Ag2Cr3TaS8 (space group R-3m) by r2SCAN shifted to the HSE06 gap → refractive index at 589 nm (across c) 3.37, refractive index at 589 nm (along c) 3.40
FrMg4Bi2Sb (space group P4/mmm) by r2SCAN shifted to the HSE06 gap+SOC → refractive index at 589 nm (across c) 3.94, refractive index at 589 nm (along c) 3.91
BaTh(PO4)2 (space group C2/c) by r2SCAN shifted to the HSE06 gap → refractive index at 589 nm (at 25° from a) 1.73, refractive index at 589 nm (at 13° from c) 1.75, refractive index at 589 nm (along b) 1.76
RbNa2BiF6 (space group R3) by r2SCAN shifted to the HSE06 gap+SOC → refractive index at 589 nm (across c) 1.57, refractive index at 589 nm (along c) 1.54
Tl3Bi2ScTe6 (space group C2/m) by r2SCAN+rVV10 shifted to the HSE06 gap → refractive index at 589 nm (at 31° from c) 6.10, refractive index at 589 nm (along b) 6.93, refractive index at 589 nm (at 13° from a) 6.98
AgCd2GaSe4 (space group I-42m) by r2SCAN+rVV10 shifted to the HSE06 gap → refractive index at 589 nm (across c) 2.83, refractive index at 589 nm (along c) 2.74
C12H12ErNaO12 (space group C2221) by r2SCAN+rVV10 shifted to the HSE06 gap → refractive index at 589 nm (along a) 1.73, refractive index at 589 nm (along b) 1.83, refractive index at 589 nm (along c) 1.58
Cs2CrVS4 (space group Fddd) by r2SCAN+rVV10 shifted to the HSE06 gap → refractive index at 589 nm (along a) 3.59, refractive index at 589 nm (along b) 2.11, refractive index at 589 nm (along c) 2.08
C14H16CuN2O6 (space group P2_1/c) by r2SCAN+rVV10 shifted to the HSE06 gap → refractive index at 589 nm (along b) 1.61, refractive index at 589 nm (at 25° from a) 1.70, refractive index at 589 nm (at 62° from c) 1.76
RbCeCuSe3 (space group Cmcm) by r2SCAN+rVV10 shifted to the HSE06 gap → refractive index at 589 nm (along a) 3.47, refractive index at 589 nm (along b) 2.67, refractive index at 589 nm (along c) 3.69
Ag5AuF8 (space group I-4) by r2SCAN shifted to the HSE06 gap → refractive index at 589 nm (across c) 2.29, refractive index at 589 nm (along c) 2.21
Na2NpI6 (space group R-3) by r2SCAN+rVV10 shifted to the HSE06 gap → refractive index at 589 nm (across c) 2.21, refractive index at 589 nm (along c) 2.23
hexagonal ZIS (space group P6_3mc) by r2SCAN+rVV10 shifted to the HSE06 gap → refractive index at 589 nm (across c) 2.66, refractive index at 589 nm (along c) 3.03 [experiment: ZnIn2S4 (R3m): refractive index 2.5 (single crystal, at 480 nm, interference fringes at 10 micrometre wavelength)]
Ca3SiAs4 (space group Pnma) by r2SCAN shifted to the HSE06 gap → refractive index at 589 nm (along a) 5.10, refractive index at 589 nm (along b) 5.06, refractive index at 589 nm (along c) 4.34
Cs2NiCrS4 (space group Fddd) by r2SCAN+rVV10 shifted to the HSE06 gap → refractive index at 589 nm (along a) 4.34, refractive index at 589 nm (along b) 2.05, refractive index at 589 nm (along c) 2.16
TlMnVF6 (space group C2) by r2SCAN+U shifted to the HSE06 gap → refractive index at 589 nm (at 31° from c) 1.55, refractive index at 589 nm (at 32° from a) 1.57, refractive index at 589 nm (along b) 1.57